compound, space group, case, functional, remark, result, lab value
SrBiSbO₆, P312, -, GGA-PBEsol, -, conduction-band effective mass 0.43 m₀, -
1T-HfS₂, P-3m1, -, PBE+rVV10L, -, calculated smallest direct gap 1.864 eV, -
OsO₃, Pm-3m, "H_{O} defect, 1 in 24", r²SCAN, doubtful, substitution energy 2.56 eV, -
Ba₂Li₂CS(11-20) surface, P-6m2, 8.3 Å film, GGA-PBEsol, -, valence band maximum below the vacuum level 2.31 eV, -
ZrGe₃O₈, Immm, "Bi_{Ge} defect (site 2 of 2), 1 in 6", SevenNet-l3i5+D3(BJ) (machine-learned potential), -, substitution energy 2.87 eV, -
LaYNb₂O₈, C2, "La_{Nb}× defect (site 2 of 2), 24-atom cell", GGA-PBE, -, net spin magnetisation per cell 2 μ_B; largest single-site spin moment (m_max) 0.401 μ_B, -
3R-MoSSe, -, "2D sheet, 1 layer", PBE+D3(BJ), doubtful, EA 4.35 eV, -
HfSn₂, P6₂22, -, r²SCAN, doubtful: it includes the strain energy of another functional's geometry, enthalpy of formation -0.26 eV atom⁻¹, -
MoW₂Se₃Te₃, -, 2D sheet, r²SCAN, doubtful, valence band maximum below the vacuum level 5.58 eV, -
ordered BaPbHfZr₀.₅Ti₀.₅O₆, Fmmm, -, GGA-PBEsol, -, conduction-band effective mass 0.78 m₀, -
ordered W₀.₅Mo₀.₅(010) surface, Cmmm, 9.0 Å film, GGA-PBE, -, mean density of states in a window of roughly ±0.2 eV centred on EF 0.821 states/eV per atom, -
HfZrTiN₃, P3m1, "Zr_{Hf}× defect, 24-atom cell", r²SCAN, -, mean density of states in a window of roughly ±0.4 eV centred on EF 0.338 states/eV per atom, -
LaCu2Si2, I4/mmm, "Pd substituting for Cu, 25% Pd", SCAN, "doubtful: the k-mesh, or the interpolation on it, may be too coarse", mean density of states in a window of roughly ±0.4 eV centred on EF 0.331 states/eV per atom, -
ordered Mg₀.₂₅Hg₀.₅Zn₀.₂₅S, Pmm2, -, r²SCAN, doubtful: it includes the strain energy of another functional's geometry, enthalpy of formation -0.78 eV atom⁻¹, -
ZrO2, P42/nmc, "N substituting for O, 1 in 16", r²SCAN, "doubtful: the cells may differ in a second way, such as a distortion that only some of them made, so their differences needn't come from the stated change", calculated largest eigenvalue gap in the neighborhood of the Fermi level 1.695 eV; calculated energy separation between the highest filled and lowest empty states 1.695 eV, "undoped ZrO2 (tetragonal, P42/nmc): band gap 5.8 eV"
Th₂Cu, I4/mcm, -, GGA-PBEsol, -, average volume per atom 24.3 Å^3/atom, volume 26.00 Å³/atom (diffraction)